Simulation summary

cubic sodium barium strontium arsenide (Na$_{4}$Ba$_{3}$SrAs$_{4}$) (P$\bar{4}$3m)
functional: hybrid DFT (HSE06)
volume: 34 Å³ per atom

monoclinic magnesium pyrovanadate (Mg$_{2}$V$_{2}$O$_{7}$) (C2/m), ε$_{biax}$ = -1% in the (100) plane
functional: DFT (LDA)
volume: 12 Å³ per atom
expt.: unstrained Mg2V2O7 (P-1): volume 12.13 Å³/atom (diffraction)

monoclinic HfTiGeSi$_{3}$ (C2)
functional: HISS
volume: 15 Å³ per atom

monoclinic calcium tin chloride (CaSnCl$_{4}$) (C2/m)
functional: DFT (LDA)
volume: 26 Å³ per atom